Simulation summary

Calculations on PbSe2TeZn2 (P3m1, no. 156) with GGA-PBEsol (remark: doubtful: the gap is so narrow that the bands may be inverted) yield an orientationally averaged effective hole mass (harmonic average) of 0.428 m0. Calculations on Br4Cl2Sn3 (P-3m1, no. 164) with HSE06 hybrid DFT yield a calculated Eg^dir of 2.979 eV and a median ħω of optical transitions of 6.045 eV. Calculations on americium disulfide (P21/m, no. 11) with r2SCAN meta-GGA (remark: not the ground state) yield a magnetic moment per atom of 0.00 μB per atom. With GGA-PBEsol, we obtain for Ag6CaGe2 (P4/mmm, no. 123) a B0 of 92 GPa. With r2SCAN meta-GGA, we obtain for copper(II) oxide (P3m1, no. 156) a volume of 11.2 Å3/atom. In experiments on CuO (C2/c), the volume is 10.11 Å³/atom (diffraction). Calculations on CNVZr (R3m, no. 160) with PET-OMAD-S (machine-learned potential) yield a volume of 10.4 Å3/atom. Calculations on PdRu (P-3m1, no. 164) with GGA-PBEsol yield a density of electronic states g(E) within roughly 0.2 eV on either side of the Fermi level of 1.323 states/eV per atom, a Voigt–Reuss–Hill shear modulus of 94.83 GPa, a Young's modulus (Voigt–Reuss–Hill average) of 253.7 GPa, an elastic modulus C11 of 440.6 GPa, an elastic modulus C12 of 196.3 GPa and an elastic modulus C13 of 161.6 GPa. Calculations on As2S7 (P-1, no. 2) with r2SCAN+D3(BJ) yield a mass per unit volume of 2.838 g/cm³, an average nearest-neighbor distance of 2.092 angstrom, a lattice parameter along the a axis of 6.134 angstrom, a unit-cell parameter b of 6.570 angstrom, a c of 10.99 angstrom and a mean distance between the arsenic site and the 4 closest atoms of 2.210 angstrom. Calculations on C4H6Cl10Si4 (P-1, no. 2) (at 2 GPa) with HSE06+D3(BJ) yield a calculated Eg^dir of 6.521 eV and an orientationally averaged effective hole mass (harmonic average) of 1.696 m0. With GGA-PBEsol, we obtain for Cu3Pt (Pmm2, no. 25) (uniaxially strained by -2% along [010]) a lattice parameter along the a axis of 2.773 angstrom, a unit-cell parameter b of 4.128 angstrom, a c of 4.345 angstrom, a mass per unit volume of 12.88 g/cm³, an average nearest-neighbor distance of 2.550 angstrom and a minimum first-shell distance around Cu of 2.548 angstrom. Calculations on F6InSbV (P3, no. 143) (120° magnetic spiral) with DFT-LDA (remark: doubtful: it relaxed to a cell whose proportions differ from the given one's by over 8%) yield a magnetic moment per atom of 0.00 μB per atom. With r2SCAN meta-GGA, we obtain for NbRuIr2 (P4/mmm) a formation energy per atom of -0.56 eV/atom. With PET-OMat-S (machine-learned potential), we obtain for GaAl3SbAs3 (P3m1) a formation energy per atom of -0.33 eV/atom. With PET-OMat-S (machine-learned potential), we obtain for HfSi4Ta5 (P4/m, no. 83) a volume of 16.2 Å3/atom. With r2SCAN meta-GGA, we obtain for AlMoO2 (R-3m, no. 166) a density of electronic states g(E) within roughly 0.2 eV on either side of the Fermi level of 0.259 states/eV per atom and a ⟨vF⟩ of 6.671 10⁵ m/s. With mTASK, we obtain for CrLiTe2 (P-3m1, no. 164) (moments aligned in the same direction) a magnetic moment per atom of 0.75 μB per atom. With r2SCAN meta-GGA, we obtain for N6ScTi5 (C2/m, no. 12) (at 4 GPa) a density of electronic states g(E) within roughly 0.4 eV on either side of the Fermi level of 0.373 states/eV per atom. Calculations on Sc3FeIn (Pm-3m) with PET-OMat-S (machine-learned potential) yield a min. optical phonon freq. at Γ (imag. as negative) of 56.78 cm⁻¹. With r2SCAN meta-GGA, we obtain for Sc2CrNi9 (P4/mmm) (+1.5% uniaxial strain along [001], other dimensions held) a calculated energy gap of 0.00 eV. With GGA-PBEsol, we obtain for CdLa2MnO6 (R-3, no. 148) a volume of 12.7 Å3/atom. With r2SCAN+rVV10, we obtain for Hf2Se4SnTe2 (C2/m, no. 12) (remark: doubtful: it includes the strain energy of another functional's geometry) a formation energy per atom of -0.96 eV/atom. With GGA-PBEsol, we obtain for FeIr3 (Pm-3m, no. 221) (+1.6% axial strain along [001] at fixed cross-section) a magnetic moment per atom of 0.00 μB per atom. Calculations on In3Te2 (R-3m) (at 3 GPa) with HSE06 hybrid DFT yield a density of electronic states g(E) within roughly 0.2 eV on either side of the Fermi level of 0.287 states/eV per atom. With DFT-LDA, we obtain for Au4FeGa2Mn (P4/mmm, no. 123) a min. optical phonon freq. at Γ (imag. as negative) of -31.84 cm⁻¹.